Experimentally, CaFeO2 (P4/mmm) at ambient pressure has a volume of 12.69 Å³/atom (diffraction). We ran SevenNet-l3i5 (machine-learned potential) on CaFeO2 (P4/mmm) (at 4 GPa) and found that its volume per atom is 12.3 Å3/atom.
Measurements on PdSe2 (Pbca) find a volume of 21.20 Å³/atom (diffraction). When PdSe2 (palladium diselenide) (Pa-3) is calculated with r2SCAN+D3(BJ), the volume per atom is 19.8 Å3/atom.
We ran r2SCAN+D3(BJ) on B2C8CdN8 (P-3m1) and found that its volume per atom is 16.1 Å3/atom.
When NbNi2Fe (P4/mmm) is calculated with rVV10, the volume per atom is 13.2 Å3/atom.
When Co9GaSc2 (P4/mmm) is calculated with LDA (remark: doubtful), the volume per atom is 11.2 Å3/atom.
When Al2Ba2O5 (P4/mmm) (at 20 GPa) is calculated with HSE06, the volume per atom is 11.8 Å3/atom.
We ran PBEsol on Ag2CuSbTe4 (I-42m) and found that its volume per atom is 30.3 Å3/atom.
When Y2LuZn6Al6 (Fmmm) is calculated with HSE06, the volume per atom is 18.3 Å3/atom.